First-principles data

Within r2SCAN+rVV10, HgAg2GeTe2S2 (C2, no. 5) is found to have a bulk modulus B0 of 42 GPa. GaHgSbTe (R3m, no. 160) was studied in r2SCAN+rVV10, where its magnetic moment per atom equals 0.00 μB per atom. Within HSE06 hybrid DFT, BiO2 (C2/c, no. 15) is found to have a calculated smallest direct gap of 2.35 eV, a calculated electronic band gap Eg with SOC included of 2.22 eV, a density of 8.95 g/cm^3 and an E_hull (compound itself excluded from the hull) of 28 meV/atom. As measured, it has an optical gap of 2.0 eV (at an unstated temperature) and a band gap of 2.0 eV (powder). columbite-type MgV2O6 (Pbcn) was studied in r2SCAN meta-GGA, where its bulk modulus B0 equals 149 GPa. Within r2SCAN meta-GGA, the (010) face of Ta2ZrC3 (Immm, no. 71) is found to have a surface energy σ of 1.70 J/m². Within r2SCAN meta-GGA, ZnHf36Si17C18 (P-6m2, no. 187) is found to have an E_f of -0.84 eV atom⁻¹. Within r2SCAN+rVV10, SnTlRh3S2 (R-3m, no. 166) is found to have a density of 9.21 g/cm^3, an E_hull (compound itself excluded from the hull) of -28 meV/atom and a cohesive energy per atom of 4.74 eV atom⁻¹. TaCu2 (P63/mmc) was studied in r2SCAN meta-GGA, where its shear modulus equals 89 GPa and its modulus of elasticity in tension equals 233 GPa. Within r2SCAN+D4, Ta5Se2 (I4/mmm, no. 139) is found to have an E_f of -0.47 eV atom⁻¹. PdMg5 (P-62m, no. 189) was studied in r2SCAN meta-GGA, where its A({0001})/A_total from the Wulff construction equals 8.6 %. Within HSE06 hybrid DFT, Nb4In3Bi8PO28 (P2/m, no. 10) is found to have a calculated electronic band gap of 0.77 eV. BiSnPt2Ba (P2_1/m, no. 11) was studied in r2SCAN meta-GGA, where its density equals 11.22 g/cm^3, its E_hull (compound itself excluded from the hull) equals -11 meV/atom, its cohesive energy per atom equals 4.58 eV atom⁻¹ and its N(EF) equals 0.42 per eV per atom. Ga2Co3Ce (P-62m, no. 189) was studied in r2SCAN meta-GGA, where its magnetic moment per atom equals 0.53 μB per atom. Within r2SCAN meta-GGA, In5Pt2Ba (Immm, no. 71) is found to have an E_f of -0.67 eV atom⁻¹. Within r2SCAN meta-GGA, BeNaSb (P6_3/mmc, no. 194) is found to have a magnetic moment per atom of 0.00 μB per atom. Within r2SCAN+rVV10, V3Ga2O8 (R-3m, no. 166) is found to have a shear modulus of 69 GPa and a modulus of elasticity in tension of 184 GPa. Within r2SCAN meta-GGA, InPt2Dy (P6_3/mmc, no. 194) is found to have an E_f of -1.10 eV atom⁻¹. ZrSiTe4 (Cmc2_1, no. 36) was studied in vdW-DF3-opt2, where its volume per atom equals 28.6 Å³/atom. Bi16Al31MnP16 (C2, no. 5) was studied in r2SCAN+rVV10, where its bulk modulus B0 equals 65 GPa. The (001) face of Ag2BaSiS4 (I222, no. 23) was studied in r2SCAN meta-GGA, where its surface energy σ equals 0.37 J/m². Within HSE06 hybrid DFT, InCdSbTe (Pmn2_1, no. 31) (carriers: holes) is found to have a HSE06 hole effective mass along the lightest direction of 0.18 m_0, a largest principal hole effective mass (HSE06) of 0.79 m_0, an assured HSE06 hole DOS effective mass of 0.34 m_0, a p-type Fermi surface complexity factor calculated with the HSE06 hybrid functional of 1.1, an assured Nv*K* for holes (HSE06) of 1.1 and a minimum vertical separation between the two highest valence bands near the VBM (HSE06) of 0.08 eV. Ba7Al4Ge9 (Fmm2) was studied in r2SCAN meta-GGA, where its shear modulus equals 29 GPa and its modulus of elasticity in tension equals 71 GPa. The (10-10) surface of Zr4AlN2 (P63/mmc) was studied in r2SCAN meta-GGA, where its surface energy σ equals 1.68 J/m². Within r2SCAN+rVV10, In4SeS5 (Pmmn, no. 59) is found to have a density of 4.77 g/cm^3, an E_hull (compound itself excluded from the hull) of 69 meV/atom and a cohesive energy per atom of 3.54 eV atom⁻¹. Cr2Co21B6 (Fm-3m) was studied in r2SCAN meta-GGA, where its shear modulus equals 95 GPa and its modulus of elasticity in tension equals 248 GPa. Within DFT (PBEsol), YW15Rh48 (Fmm2) is found to have a calculated electronic band gap of 0.00 eV. ZnMgK2F6 (Fm-3m, no. 225) was studied in HSE06 hybrid DFT, where its calculated smallest direct gap equals 8.27 eV. Within r2SCAN meta-GGA, MgS2O7 (P-1, no. 2) is found to have a density of 2.46 g/cm^3, an E_hull (compound itself excluded from the hull) of -72 meV/atom and a cohesive energy per atom of 4.54 eV atom⁻¹. Within r2SCAN meta-GGA, NiSm3Si2 (Pnma, no. 62) is found to have a density of 6.73 g/cm^3, an E_hull (compound itself excluded from the hull) of -37 meV/atom and a N(EF) of 0.40 per eV per atom. Within the study of doping limits (r2SCAN+rVV10, against HSE06's band edges), Ga4SbP3 (Amm2, no. 38) is found to have an n-type pinning energy below the CBM of -0.26 eV, a p-type doping limit above the VBM of -1.15 eV and a lower of the two doping limits, each measured into the gap from its band edge of -1.15 eV. Within r2SCAN meta-GGA, the (001) face of Ti2Zr2C3 (C2/m, no. 12) (remark: on (001), O next to Ti and Zr, H to Zr) is found to have a H2O dissociation barrier relative to the adsorbed molecule at the r2SCAN level of 0.01 eV and an ETS for H2O dissociation in r2SCAN of -1.088 eV. SrGa4O7 (C2/c) was studied in a calculation of effective masses (r2SCAN on HSE06's structure, without spin-orbit coupling), where its splitting between the spin-up and spin-down conduction band minima equals 0.00 eV, its energy separation to the next conduction band at the CBM equals 2.87 eV, its minimum energy spacing between the highest and second-highest valence bands near the band edge equals 0.44 eV, its lowest hole effective mass in any crystal direction equals 0.95 m_0, its abs(Ev↑ − Ev↓) equals 0.00 eV and its energy separation to the next band at the valence band maximum equals 0.51 eV.